Simulation summary

| Compound | Space group | System | experiment | Method | Remark | Result |
|---|---|---|---|---|---|---|
| MgCuO2 (magnesium copper oxide) | Cm, monoclinic | - | - | SevenNet-l3i5 (machine-learned potential) | - | modulus of rigidity (Hill average) 20.50 GPa; VRH Young's modulus 57.65 GPa; Poisson's ratio νH in the Hill approximation 0.406; longitudinal wave speed cL in a polycrystal 5.570 km s⁻¹; transverse wave speed cT in a polycrystalline solid 2.212 km s⁻¹; Debye temperature from elastic constants 327.0 K |
| half-Heusler BiNiY | - | - | - | PET-OMat-S (machine-learned potential) | - | modulus of rigidity (Hill average) 51.52 GPa; VRH Young's modulus 127.6 GPa; elastic stiffness constant C11 164.4 GPa; elastic stiffness constant C12 39.96 GPa; elastic stiffness constant C44 45.39 GPa; Poisson's ratio νH in the Hill approximation 0.239 |
| LaAgLi | P-6m2 | - | - | PET-OMat-S (machine-learned potential) | - | modulus of rigidity (Hill average) 9.84 GPa; VRH Young's modulus 27.09 GPa; elastic stiffness constant C11 53.91 GPa; elastic stiffness constant C12 35.06 GPa; elastic stiffness constant C13 32.41 GPa; elastic stiffness constant C33 35.70 GPa |
| intermetallic Ca3Al | Fm-3m, cubic | - | - | PET-MAD-S 1.6 (machine-learned potential) | - | modulus of rigidity (Hill average) 14.27 GPa; VRH Young's modulus 36.74 GPa; elastic stiffness constant C11 36.87 GPa; elastic stiffness constant C12 24.79 GPa; elastic stiffness constant C44 25.05 GPa; Poisson's ratio νH in the Hill approximation 0.287 |
| MgF2 | P42/mnm | on the lattice of MnF2 | unstrained MgF2 (rutile, P42/mnm): shear modulus = 54.6 GPa (single crystal, 293 K, Hill average from single-crystal constants, ultrasonic pulse); unstrained MgF2 (tetragonal, P42/mnm): Young's modulus = 138.5 GPa | DFT-PBEsol | - | modulus of rigidity (Hill average) 34.95 GPa; VRH Young's modulus 81.86 GPa; elastic stiffness constant C11 66.33 GPa; elastic stiffness constant C12 20.76 GPa; elastic stiffness constant C13 24.98 GPa |
| CdHgZnTe3 (cadmium mercury zinc telluride) | P3m1, trigonal | - | - | PET-OMat-S (machine-learned potential) | - | modulus of rigidity (Hill average) 15.19 GPa; VRH Young's modulus 39.92 GPa; elastic stiffness constant C11 58.63 GPa; elastic stiffness constant C12 24.91 GPa; elastic stiffness constant C13 22.06 GPa; elastic stiffness constant C33 67.48 GPa |
| Tc | Fm-3m | - | Tc (hcp, P63/mmc): shear modulus = 123 GPa (polycrystal, 298 K), Young's modulus = 322 GPa, Poisson's ratio = 0.309 (polycrystal, 298 K) | MACE-MPA-0 (machine-learned potential) | - | modulus of rigidity (Hill average) 80.92 GPa; VRH Young's modulus 220.7 GPa; elastic stiffness constant C11 366.2 GPa; elastic stiffness constant C12 222.5 GPa; elastic stiffness constant C44 87.59 GPa; Poisson's ratio νH in the Hill approximation 0.364 |
| Zn3S2Se | Imm2, orthorhombic | - | - | Stillinger-Weber (force field) | - | modulus of rigidity (Hill average) 32.44 GPa; VRH Young's modulus 85.97 GPa; Poisson's ratio νH in the Hill approximation 0.325; longitudinal wave speed cL in a polycrystal 5.295 km s⁻¹; transverse wave speed cT in a polycrystalline solid 2.695 km s⁻¹; Debye temperature from elastic constants 325.8 K |
| inverse perovskite PbBa3O | - | - | - | PBE+D3(BJ) | - | modulus of rigidity (Hill average) 27.14 GPa; VRH Young's modulus 65.39 GPa; elastic stiffness constant C11 70.43 GPa; elastic stiffness constant C12 20.13 GPa; elastic stiffness constant C44 28.56 GPa; Poisson's ratio νH in the Hill approximation 0.205 |
| Al2NP | R3m, rhombohedral | - | - | PBE+D3 | doubtful: the k-mesh, or the interpolation on it, may be too coarse | modulus of rigidity (Hill average) 56.24 GPa; VRH Young's modulus 144.7 GPa; elastic stiffness constant C11 183.0 GPa; elastic stiffness constant C12 73.42 GPa; elastic stiffness constant C13 57.94 GPa; elastic stiffness constant C33 282.9 GPa |
| TiSiC2 | P63mc, hexagonal | - | - | PET-OMat-S (machine-learned potential) | - | modulus of rigidity (Hill average) 79.76 GPa; VRH Young's modulus 208.4 GPa; elastic stiffness constant C11 328.0 GPa; elastic stiffness constant C12 107.1 GPa; elastic stiffness constant C13 121.6 GPa; elastic stiffness constant C33 264.2 GPa |
| HfZrTi2N4 | C2/m | - | - | SevenNet-l3i5 (machine-learned potential) | - | modulus of rigidity (Hill average) 124.0 GPa; VRH Young's modulus 319.0 GPa; Poisson's ratio νH in the Hill approximation 0.287; longitudinal wave speed cL in a polycrystal 7.164 km s⁻¹; transverse wave speed cT in a polycrystalline solid 3.918 km s⁻¹; Debye temperature from elastic constants 587.8 K |
| Mg2HgZnS4 (magnesium mercury zinc sulfide) | Cm, monoclinic | - | - | PET-OMat-S (machine-learned potential) | - | modulus of rigidity (Hill average) 20.88 GPa; VRH Young's modulus 55.70 GPa |
| AlSb (aluminum antimonide) | - | - | shear modulus = 31.9 GPa, Young's modulus = 83 GPa (polycrystal, 298 K), C11 = 87.69 GPa (single crystal, 298 K), C12 = 44.2 GPa (300 K), C44 = 41.55 GPa (sphalerite, 300 K, ultrasonic wave propagation) | DFT-PBE | - | modulus of rigidity (Hill average) 28.75 GPa; VRH Young's modulus 72.24 GPa; elastic stiffness constant C11 76.47 GPa; elastic stiffness constant C12 35.93 GPa; elastic stiffness constant C44 36.33 GPa |
| ordered Hf0.25Zr0.75Si | Pm, monoclinic | - | - | PET-OMAD-S (machine-learned potential) | - | modulus of rigidity (Hill average) 89.79 GPa; VRH Young's modulus 221.1 GPa; Poisson's ratio νH in the Hill approximation 0.231; longitudinal wave speed cL in a polycrystal 6.128 km s⁻¹; transverse wave speed cT in a polycrystalline solid 3.624 km s⁻¹; Debye temperature from elastic constants 463.6 K |
| Ba2CoReO6 (barium cobalt rhenium oxide) | Fm-3m, cubic | - | - | SevenNet-0 (machine-learned potential) | - | modulus of rigidity (Hill average) 31.27 GPa; VRH Young's modulus 85.01 GPa; Poisson's ratio νH in the Hill approximation 0.359; longitudinal wave speed cL in a polycrystal 4.378 km s⁻¹; transverse wave speed cT in a polycrystalline solid 2.051 km s⁻¹; Debye temperature from elastic constants 286.9 K |